DFT results

At the PBEsol level, the TiHf2C3 (010) surface in #71 (4.5 Å slab) shows an E_surf of 1.99 J/m^2.
At the PBE level, a V_Te× center (3-fold site) in a sheet of ordered Bi2Te1.5Se1.5 (20-atom supercell) (remark: doubtful) shows a conduction band minimum below the vacuum level of 4.56 eV.
At the PBEsol level, the (001) surface of Ru2Si in Pnma (7.4 Å film) shows a mean nearest-neighbour distance of 2.419 angstrom, an extent of the slab's atomic coordinates along the surface normal of 5.870 angstrom and a minimum atomic pair distance r_min of 2.337 angstrom.
At the PBEsol level, alpha-GeTe (remark: doubtful) shows a calculated largest spacing between adjacent energy levels near the Fermi level of 0.503 eV and a calculated energy of the lowest unoccupied state relative to the highest occupied state of 0.503 eV. When it is measured, the band gap is 0.6 eV (distorted rock salt).
According to r2SCAN, the WTiGe2Si2 (110) surface in #22 (6.2 Å slab) (remark: doubtful: it includes the strain energy of another functional's geometry) has an E_surf of 1.97 J/m^2.
According to LDA, a Ga_Sn center (site 3 of 3) in Sn3PbO4 in #99 (16.7% Ga substitution) has a calculated energy of the lowest unoccupied state relative to the highest occupied state of 0.000 eV.
According to PET-MAD-S 1.6 (machine-learned potential), the AlCuAg (11-20) surface in #156 (5.6 Å slab) has an E_surf of 1.19 J/m^2.
According to PBE, a Pb_Ag center in ordered AgTaS1.5Te1.5 in #38 (1 in every 6 substituted) has an energy of substitution of 0.51 eV.